[MS2] B1 yttrium monosulfide: longitudinal acoustic velocity (v_L) = 5.84 km/s, transverse sound velocity = 3.13 km/s, θ_D = 354 K; vs lab value: longitudinal speed of sound = 5.79 km/s (from the elastic constants, on a single crystal), transverse speed of sound = 3.18 km/s (from the elastic constants, on a single crystal), Debye temperature = 387 K (NaCl structure, from elastic constants)
[AFQMC] wurtzite aluminum nitride, based on the r2SCAN crystal structure (remark: in a supercell of 12 atoms, carried to the infinite crystal by the RPA): V/N = 10.5 Å3/atom; vs lab value: volume = 10.43 Å³/atom (diffraction)
[HSE06] kosmochlor (CrNaO6Si2): bulk modulus = 133 GPa; vs lab value: bulk modulus = 134 GPa (with a fitted pressure derivative of 2.0, by high-pressure x-ray diffraction, on a single crystal)
[rVV10] Mn2Nb Laves phase: Nb spin magnetic moment m_s = 0.01 μB, Mn spin magnetic moment m_s = 0.82 μB